Sr3Ga2As4 (C2/c, No. 15)
functional: r²SCANh
volume: 27 Å³ per atom

Er2TeO6 (P4_2/mnm, No. 136)
functional: DFT-HSE06
volume: 13 Å³ per atom

Be2PbGeSb4 (I-4, No. 82)
functional: DFT-r2SCAN
volume: 27 Å³ per atom

Li2Si3O7 (Pbcm)
functional: DFT-r2SCAN
volume: 12 Å³ per atom
measured: volume 11.95 Å³/atom (298 K, diffraction)